Ba8V7O22 (R-3m): theory against experiment

Volume
- lab: 14.90 Å³/atom (diffraction)
- calculated, r²SCAN: 14.96 Å³/atom

Lattice constant a
- lab: 5.784 Å (diffraction)
- calculated, r²SCAN: 5.776 Å

Lattice constant c
- lab: 57.074 Å (diffraction)
- calculated, r²SCAN: 57.45 Å